First-principles data

Ruddlesden-Popper Ba2SnO4 [I4/mmm], Y substituting for Ba, 1 in 10 | r²SCAN | a-axis lattice constant: 4.147 Å | lattice constant c: 13.39 Å | mean distance between the dopant and its 9 nearest neighbours: 2.647 Å | relative change in volume per atom: 0.004 %
(100) Au₃Rb₅O₂ surface [Pbam, orthorhombic], 11.0 Å film | HISS | computed E_gap: 2.09 eV
Co₄Zr₃Ge₄ [C2/m, monoclinic], Zn at the Co position, 1 in 12 | HSE | electronic density of states near the Fermi level (within about 0.4 eV): 0.349 states/eV per atom
(101̄0) Al₃Pd₂PtZr₃ surface [P6̄2m, hexagonal], 11.9 Å film | r²SCAN | work function φ: 3.62 eV
Al₂RhRu₂Nb [P4mm, tetragonal], Au at the Ru position (8-fold site), 1 in 8 | mBEEF | electronic density of states near the Fermi level (within about 0.4 eV): 0.452 states/eV per atom
CaSb3 [C2/m] | GGA-PBEsol | electronic density of states near the Fermi level (within about 0.4 eV): 0.298 states/eV per atom
CeSF [P4/nmm, tetragonal] | MACE-MPA-0 (machine-learned potential) | average volume per atom: 18.3 A^3/atom; vs experiment: volume = 18.45 Å³/atom (diffraction)
(101̄0) La₂GdO₃ surface [P3̄m1, trigonal], 9.2 Å film | GGA-PBEsol | work function φ: 2.98 eV
Hf4Ti2CN5 [P3m1], neutral Hf vacancy (site 4 of 4), 48-atom cell, from the pure elements | HSE (remark: doubtful: it includes the strain energy of another functional's geometry) | formation enthalpy: 5.33 eV
FeCoNi4S8 [I-4m2], neutral S-on-Ni antisite, 28-atom cell, from the pure elements | DFT-LDA (remark: doubtful: it includes the strain energy of another functional's geometry) | formation enthalpy: 1.86 eV
(112̄0) SnPb₂SSe₂ surface [P3̄m1, trigonal], 6.3 Å film | DFT-LDA | work function φ: 4.29 eV
Ag₄Pt₅ [I4/mmm, tetragonal] | r²SCAN | average volume per atom: 16.0 A^3/atom
(100) Al₃IrLa surface [I4mm, tetragonal], 8.6 Å film | LDA (VWN) (remark: doubtful) | electronic density of states near the Fermi level (within about 0.2 eV): 0.642 states/eV per atom
Cu₂YLa [P4/mmm, tetragonal], neutral La-site vacancy, 32-atom cell | r²SCAN | average outward breathing displacement of the defect's nearest neighbours: 0.171 Å | largest atomic shift in the host crystal: 0.460 Å
SnCaK₂O₄ [P2/m, monoclinic], neutral Ca antisite on the K site (site 2 of 2), 32-atom cell, from the pure elements | r²SCAN | formation enthalpy: -1.04 eV
GaPd₂La [R3̄m, rhombohedral] | SevenNet-l3i5 (machine-learned potential) | stiffness matrix element C44: 17.74 GPa | Voigt-Reuss-Hill Poisson ratio ν_VRH: 0.397 | longitudinal sound velocity v_l (polycrystalline): 3.845 km/s | transverse elastic wave velocity in the polycrystal: 1.589 km/s | Debye temperature from elastic constants: 193.8 K
(110) AlY₃N surface [Cmcm, orthorhombic], 10.2 Å film | HSE (remark: doubtful: it includes the strain energy of another functional's geometry) | surface formation energy: 1.11 J/m^2
CuBiS2 [R-3m], (11-20) surface, 6.3 Å film | HLE16 | EA: 5.13 eV
In₃PAs₂ [Pm, monoclinic], S at the P position (site 1 of 2), 1 in 4 | PET-OMat-S (machine-learned potential) | energy of substitution: -0.44 eV
Zn2TiO4 [P4322] | HSE | a-axis lattice constant: 6.005 Å | lattice constant c: 8.399 Å; vs experiment: a = 5.993, c = 8.427 Å (powder)
SnTiZrS₆, neutral Sn antisite on the Ti site in a sheet, 36-atom cell, from the pure elements | HSE (remark: doubtful: it includes the strain energy of another functional's geometry) | formation enthalpy: 3.29 eV
wurtzite CdTe [P63mc], Ge substituting for Te, 12.5% Ge | r²SCAN | a-axis lattice constant: 4.563 Å | lattice constant c: 7.624 Å | mean distance between the dopant and its 4 nearest neighbours: 2.651 Å | relative change in volume per atom: -2.639 %
Pt₅ZrSb [P4/mmm, tetragonal], Hf at the Zr position, 1 in 4 | r²SCAN | a-axis lattice constant: 4.019 Å | lattice constant c: 7.667 Å | mean distance between the dopant and its 12 nearest neighbours: 2.830 Å | relative change in volume per atom: -0.150 %
Ga₄BP₅ [R3m, rhombohedral] | r²SCAN | hole conductivity effective mass (directional harmonic mean): 0.233 m_e
ZrS₂IBr [P1̄, triclinic], 2D sheet, 2 layers | TM | EA: 4.61 eV
Zr₄Pb₃SrSe₁₂ [Pm, monoclinic] | GGA-PBEsol | average volume per atom: 25.7 A^3/atom
Zr3ZnN [Cmcm], neutral Zr vacancy (15-fold site), 30-atom cell | r²SCAN (remark: doubtful: a label or description may not fit the structure that was computed) | average outward breathing displacement of the defect's nearest neighbours: 0.162 Å
TaSn4S7Se3 [P3m1], neutral S interstitial, 45-atom cell, from the pure elements | HSE06+D3(BJ) (remark: doubtful: it includes the strain energy of another functional's geometry) | formation enthalpy: 1.15 eV
Al₃InN₃P [Pm, monoclinic], neutral P-site vacancy, 32-atom cell | r2SCAN+D3(BJ) | computed widest band gap in the vicinity of the Fermi level: 1.483 eV | computed ε(lowest unoccupied) − ε(highest occupied): 0.000 eV
(100) Ga₂ZnPdSr surface [I4̄m2, tetragonal], 8.7 Å film | PET-OMat-S (machine-learned potential) | surface formation energy: 0.74 J/m^2
MoW₆Ta₅ [Immm, orthorhombic], neutral W-site vacancy (next to 2 Mo and 6 Ta), 24-atom cell | r²SCAN | average outward breathing displacement of the defect's nearest neighbours: -0.054 Å | largest atomic shift in the host crystal: 0.079 Å
BiCaS₂Br [C2/m, monoclinic], Cl at the S position (4-fold site), 1 in 12 | HSE | energy of substitution: 0.19 eV